Computed values

compound & symmetry & system & functional & remark & result & observed \\
\hline
Be5Se2Te3 & I-4m2 & - & hybrid DFT (HSE06) & - & calculated Eg (direct) 2.692 eV; hole effective mass mh* harmonically averaged over directions 0.329 m_e; Voigt–Reuss–Hill shear modulus 48.12 GPa; Hill-averaged Young's modulus 116.7 GPa; single-crystal elastic constant C11 139.3 GPa; single-crystal elastic constant C12 20.74 GPa & - \\
AlS & R-3m & - & PET-OMAD-S+D3(BJ) (machine-learned potential) & - & volume per atom 20 Å3/atom & - \\
NaCl-type HgSe & - & - & SevenNet-0 (machine-learned potential) & - & ω_max(Γ) of the simulation cell 148.1 1/cm & - \\
KLi2As & R-3m & - & DFT-PBEsol & - & formation energy per atom -0.6 eV atom⁻¹ & - \\
B4W & P63/mmc & - & DFT (LDA) & - & volume per atom 8 Å3/atom & - \\
In2PbBr2I2 & C2/m & +2.4% biaxial strain in the (100) plane & DFT (r2SCAN) & - & longest Pb–neighbour distance in the first coordination sphere 3.233 angstrom; εzz (z normal to the (100) plane) -2.311 % & - \\
Nb2O5 & C2/m & - & DFT (r2SCAN) & doubtful: a label or description may not fit the structure that was computed & volume per atom 17 Å3/atom & volume 14.64 Å³/atom (diffraction) \\
Au3Cd2 & I4/mmm & - & DFT (LDA) & doubtful: it includes the strain energy of another functional's geometry & formation energy per atom -0.1 eV atom⁻¹ & - \\
CoRhTiZn & F-43m & at 20 GPa & hybrid DFT (HSE06) & without LO-TO splitting & highest phonon wavenumber at q = 0 (without LO–TO splitting) 300 1/cm & - \\
Hf3S6Se2Ta & C2/m & - & rVV10 & - & volume per atom 23 Å3/atom & - \\
SnCSi & P-3m1 & - & DFT-PBEsol & - & electronic density of states near the Fermi level (within about 0.2 eV) 0.137 states/eV per atom; Voigt–Reuss–Hill shear modulus 60.58 GPa; Hill-averaged Young's modulus 152.7 GPa; single-crystal elastic constant C11 196.8 GPa; single-crystal elastic constant C12 65.90 GPa; single-crystal elastic constant C13 48.26 GPa & - \\
AsCa4I2P & P2/m & - & hybrid DFT (HSE06) & - & bulk modulus 34 GPa & - \\